Calculations on HfZr2TiN4 (P2/m) (+3.6% biaxial strain in the (001) plane, other dimensions held) with DFT-PBEsol yield a density of states within about 0.2 eV of the Fermi level of 0.403 states/eV per atom, an energy relative to the unstrained cell of 51.17 meV/atom and a mean in-plane stress, positive in tension of 19.27 GPa. Calculations on TaCo₃ (R3̄m, #166) (at a pressure of 10 GPa) with PET-OMAD-S (machine-learned potential) yield a volume of 11.1 Å³/atom. As measured, TaCo3 (R-3m) at ambient pressure has a volume of 12.21 Å³/atom (diffraction). Calculations on zinc blende MgS with PET-OMat-S+D3(BJ) (machine-learned potential) yield a volume of 22.2 Å³/atom. In experiments on MgS (Fm-3m), the volume is 17.61 Å³/atom (diffraction). With DFT-r2SCAN, we obtain for ordered NiSi₀.₂₅Ge₀.₇₅ (Pmn2₁, #31) (+3% [001] uniaxial strain) a lattice constant a of 3.303 Å, a lattice constant b of 10.68 Å, a lattice constant c of 5.921 Å, a density of 7.648 g/cm³, a mean distance to the nearest neighbour of 2.320 Å and a shortest distance from Si to its first shell of neighbours of 2.270 Å. Calculations on RbLaPb₂O₆ (P4/mmm, #123) with DFT-PBEsol yield a volume of 15.3 Å³/atom. With PET-MAD-S 1.6 (machine-learned potential), we obtain for ZnTiCl₆ (R3̄, #148) a volume of 21.9 Å³/atom. Calculations on antiperovskite Cr₃GaN ((001) in-plane biaxial strain of -1%) with DFT-PBEsol yield a volume of 10.6 Å³/atom. Calculations on GeSiO4 (Cmmm) (+1% uniaxial strain along [001]) with DFT-PBEsol yield an energy relative to the unstrained cell of 1.286 meV/atom and a uniaxial stress, positive in tension of 4.860 GPa. Calculations on ScCu₂GaO₄ (P3̄m1, #164) (+3% biaxial (0001) strain at constant perpendicular cell length) with DFT-PBE yield a mean electron mass of 0.45 m_e. Calculations on ZrTi₂CoSi₄ (Pmm2, #25) with DFT-PBEsol yield an energy of formation of -0.53 eV/atom. Calculations on a freestanding sheet of GaTe with SevenNet-l3i5+D3(BJ) (machine-learned potential) yield a lowest optical phonon at the zone centre (negative if imaginary) of 29.50 cm⁻¹. With MACE-MPA-0 (machine-learned potential), we obtain for MgCdZn₂O₄ (P3m1, #156) ((0001) in-plane biaxial strain of -1.5%) an energy relative to the unstrained cell of 3.017 meV/atom and a mean in-plane stress, positive in tension of -2.464 GPa. Calculations on In₈GeSiO₁₆ (P1̄, #2) (at a pressure of 4 GPa) with TPSS yield a calculated band gap of 1.34 eV. With HSEsol, we obtain for W₂O₃Se₃ (Cmm2, #35) (at a pressure of 2 GPa) a calculated band gap of 0.00 eV. With DFT-PBE, we obtain for fluorite-type CrH₂ (remark: not the ground state; doubtful) a largest spin moment on one atom of 0.922 μB. With DFT-PBE, we obtain for TaNb₃As₂P₂ (Cm, #8) an energy of formation of -0.83 eV/atom. Calculations on Fe₂Si (P3̄m1, #164) with PET-OMat-S (machine-learned potential) yield an energy of formation of -0.38 eV/atom. Measurements on Fe2Si (phase not stated) find a formation enthalpy of -77.9 kJ/mol. Calculations on MoSSe (P3m1) with LAK yield a calculated band gap of 0.66 eV. Experiment gives MoSSe (P3m1) a band gap of 1.96 eV (film, 1 layer, 13 K, scanning tunnelling spectroscopy). Calculations on In₂GaAlAs₄ (Pmm2, #25) ((100) in-plane biaxial strain of -0.8%) with DFT-PBE yield a mean electron mass of 0.04 m_e. With GW (G0W0 from PBE), we obtain for ZrPCl (P3m1, #156) ((0001) in-plane biaxial strain of +2.4%) a calculated smallest direct gap of 2.680 eV. With PBE0@PBE, we obtain for SrHfO3 (P4/mbm) a calculated smallest direct gap of 6.371 eV. In experiments on SrHfO3 (Pnma), the band gap is 6.1 eV (film, spectroscopic ellipsometry). Calculations on CdHgSeTe (R3m, #160) ((0001) in-plane biaxial strain of +1%) with Stillinger-Weber (force field) yield a volume of 31.0 Å³/atom. With SCAN, we obtain for NbWB₄ (P6̄m2, #187) (remark: doubtful: it includes the strain energy of another functional's geometry) an energy of formation of -0.44 eV/atom. With PBEsol+D3, we obtain for ordered InSe₀.₂₅S₀.₇₅ (P1, #1) ((001) in-plane biaxial strain of -0.75%) a mean electron mass of 0.28 m_e. Calculations on CdZn₂HgSe₂Te₂ (Cmm2, #35) ([010]–[100] shear strain: +2.25%) with DFT-r2SCAN yield a mean distance to the nearest neighbour of 2.584 Å, a shortest distance from Cd to its first shell of neighbours of 2.658 Å and a longest distance from Cd to its first shell of neighbours of 2.810 Å. With DFT-PBE, we obtain for RuAu₄ (R3̄m, #166) ((0001) in-plane biaxial strain of +1.5%) a density of states within about 0.2 eV of the Fermi level of 0.658 states/eV per atom, a spin polarisation near the Fermi level of -2.35 %, a largest spin moment on one atom of 0.987 μB and a mean in-plane stress, positive in tension of 2.854 GPa. With DFT-PBE, we obtain for LiAu (P2/m, #10) an energy of formation of -0.48 eV/atom. Calculations on MgCd₂ZnO₄ (Pm, #6) with DFT-PBEsol yield a hole mass (harmonic mean over directions) of 0.360 m_e, a shear modulus (Hill average) of 26.55 GPa, a Young's modulus (Hill average) of 73.70 GPa, a Poisson's ratio (Hill average) of 0.388 and a longitudinal speed of sound in a polycrystal of 5.040 km/s. With DFT-PBEsol, we obtain for TiHf₂NbO₈ (Cmmm, #65) ((001) in-plane biaxial strain of +0.8%) (remark: doubtful) a density of states within about 0.4 eV of the Fermi level of 0.308 states/eV per atom and a spin polarisation near the Fermi level of 49.24 %. Calculations on Fe₅Mo₃ (Im3̄m, #229) ((111) in-plane biaxial strain of +3.6%) with EAM (force field) yield an energy relative to the unstrained cell of 38.58 meV/atom and a mean in-plane stress, positive in tension of 12.60 GPa. Calculations on wurtzite AlSb (-2.25% [0001] uniaxial strain) with PET-OMat-S (machine-learned potential) yield an energy relative to the unstrained cell of 4.443 meV/atom and a uniaxial stress, positive in tension of -2.126 GPa. With vdW-DF-cx, we obtain for body-centered cubic Au (remark: doubtful) a density of states within about 0.2 eV of the Fermi level of 0.278 states/eV per atom.